First-principles data

We ran r2SCAN+rVV10 on a substitutionally disordered alloy of Sb₂S₂.₂₅Se₀.₇₅ (Pnma) and found that its formation enthalpy is -0.31 eV atom⁻¹.

We ran r²SCAN on a random alloy of BiV0.25As0.75O4 (I41/a) and found that its formation enthalpy is -1.60 eV atom⁻¹.

When a substitutionally disordered alloy of Mg₁.₅Ni₀.₅V₂O₇ (P2₁/c) is calculated with r2SCAN+U, the formation enthalpy is -2.52 eV atom⁻¹.

We ran r²SCAN on Sr2Zn2As3 (C2/m) and found that its formation enthalpy is -0.95 eV atom⁻¹.

When hexagonal Bi₂SrO₆ (P6₃/mcm) is calculated with r²SCAN, the formation enthalpy is -1.48 eV atom⁻¹.

We ran r2SCAN+U on orthorhombic TiGdO₃ (Pnma) and found that its formation enthalpy is -3.55 eV atom⁻¹.

When tetragonal NiAg₂Sr₂O₂Se₂ (I4/mmm) is calculated with r²SCAN, the formation enthalpy is -1.50 eV atom⁻¹.

We ran r2SCAN+U on a random alloy of Ni0.75Zn0.25O (Fm-3m) and found that its formation enthalpy is -1.32 eV atom⁻¹.

When a substitutionally disordered alloy of Cu₀.₃₇₅Mg₀.₆₂₅O (Fm3̄m) is calculated with r²SCAN (remark: The cell didn't keep the structure that is given, since it was strained by 5%, so its values are those of a distorted form), the formation enthalpy is -2.07 eV atom⁻¹.

When hexagonal Mn₂Zr (P6₃/mmc) is calculated with r²SCAN, the formation enthalpy is -0.17 eV atom⁻¹. In experiments on Mn2Zr (P63/mmc), the formation enthalpy is -74.1 kJ/mol (powder, high-temperature direct synthesis calorimetry).

When a substitutionally disordered alloy of Fe₀.₇₅Nb₁.₂₅O₅ (C2/c) is calculated with r²SCAN, the formation enthalpy is -2.14 eV atom⁻¹.

We ran r2SCAN+U on a substitutionally disordered alloy of LaGa₀.₂₅Ti₀.₇₅O₃ (Pnma) and found that its formation enthalpy is -3.44 eV atom⁻¹.

We ran r2SCAN+U on a random alloy of Sr3Fe3Nb0.2Sb0.8Si2O14 (P321) and found that its formation enthalpy is -2.64 eV atom⁻¹.

When YCoB (P4/nmm) is calculated with r2SCAN+rVV10, the formation enthalpy is -0.46 eV atom⁻¹.

We ran r2SCAN+U on a substitutionally disordered alloy of BaMo₀.₇Sn₀.₃(PO₄)₂ (P1̄) and found that its formation enthalpy is -2.70 eV atom⁻¹.

We ran r²SCAN on a substitutionally disordered alloy of Al₀.₆₃₆Ga₀.₃₆₄As (F4̄3m) and found that its formation enthalpy is -0.56 eV atom⁻¹.

When a substitutionally disordered alloy of Zn₀.₂₈₆Mg₀.₇₁₄V₂O₆ (C2/m) is calculated with r²SCAN, the formation enthalpy is -2.57 eV atom⁻¹.

We ran r²SCAN on a substitutionally disordered alloy of MnRh₀.₅Pt₀.₅ (Pm3̄m) and found that its formation enthalpy is -0.55 eV atom⁻¹.

We ran r²SCAN on a substitutionally disordered alloy of Ru₀.₂₅Zr₀.₇₅O₂ (P2₁/c) and found that its formation enthalpy is -3.02 eV atom⁻¹.

When YRhGa (Pnma) is calculated with r²SCAN, the formation enthalpy is -0.94 eV atom⁻¹.

When a random alloy of Ir0.254Pt0.746 (Fm-3m) is calculated with r²SCAN, the formation enthalpy is 0.05 eV atom⁻¹.

When a substitutionally disordered alloy of Sn₀.₁₂₅Hf₀.₈₇₅O₂ (P2₁/c) is calculated with r²SCAN, the formation enthalpy is -3.54 eV atom⁻¹.

We ran r2SCAN+U on a substitutionally disordered alloy of GdTi₀.₃₇₅V₀.₆₂₅O₃ (Pnma) and found that its formation enthalpy is -3.36 eV atom⁻¹.

When Ag2Al2Te3Se (C2) is calculated with r2SCAN+rVV10, the formation enthalpy is -0.47 eV atom⁻¹.